Computed values

Crystal & Symmetry & Case & Theory & Remark & Mean atomic volume [Å³ per atom] & expt. \\
\hline
Nb2WVC4 & No. 156 & - & r2SCAN+SOC & - & 10.7 & - \\
Sc2NiAs & No. 38 & (001) in-plane biaxial strain of -2% & DFT-PBEsol & - & 16.7 & - \\
PdCuZn & No. 107 & - & r2SCAN-L & - & 13.5 & - \\
wurtzite BP & P63mc & - & SOGGA11 & - & 11.5 & BP (F-43m): volume = 11.68 Å³/atom (diffraction) \\
NaZn2GaO4 & No. 121 & (110) in-plane biaxial strain of +1% & DFT (LDA) & - & 11.9 & - \\
Sc3Co2Zn & No. 123 & - & DFT-HSE06 & doubtful & 17.3 & - \\
Re2Al & No. 139 & - & rSCAN & - & 14.2 & - \\
CdSe & R3m & - & r2SCAN0 & - & 28.5 & CdSe (P63mc): volume = 28.05 Å³/atom (diffraction) \\
Cu2SiS3 & No. 44 & (010) in-plane biaxial strain of -1.5% & DFT-r2SCAN & - & 17.1 & - \\
CsSiS3 & P-1 & +1.5% uniaxial strain along [100] & optB88-vdW & - & 28.3 & - \\
BaCdSe2O6 & R-3 & - & SCAN+rVV10 & - & 16.2 & BaCdSe2O6 (Pnma): volume = 16.10 Å³/atom (273 K, diffraction) \\
InAl2BAs4 & Amm2 & - & PET-MAD-S 1.6 (machine-learned potential) & - & 21.8 & - \\
CaSnF6 & No. 225 & - & DFT-PBEsol & - & 18.8 & - \\
TiCo2Sn & No. 139 & - & DFT-r2SCAN & - & 13.9 & TiCo2Sn (Fm-3m): volume = 13.96 Å³/atom (diffraction) \\
CsSrSb & P4/nmm & - & PET-OMat-S+D3(BJ) (machine-learned potential) & - & 46.5 & - \\
BaNi4O8 & R-3m & - & DFT-PBEsol & - & 13.2 & - \\
ZrTi2ZnIn2 & I4/mmm & - & PET-OMat-S (machine-learned potential) & - & 19.1 & - \\
Hg5Se4Te & No. 160 & -1.2% axial strain in the [0001] direction & DFT (LDA) & - & 29.3 & - \\
La2Pd2Sn & No. 71 & - & r2SCAN+rVV10+SOC & - & 24.1 & - \\
EuZn & P4/mmm & - & DFT-PBEsol & - & 24.3 & EuZn (Pm-3m): volume = 27.61 Å³/atom (diffraction) \\
Sn2Ge4Si3C3 & No. 1 & - & DFT-r2SCAN & - & 18.1 & - \\
Pd2AgZn & No. 123 & - & DFT-r2SCAN & - & 15.0 & - \\
Co2NbV & No. 123 & - & DFT-PBEsol & - & 12.4 & - \\
B19 TiAu & - & - & DFT-PBEsol & - & 16.2 & TiAu (Pm-3m): volume = 17.23 Å³/atom (diffraction) \\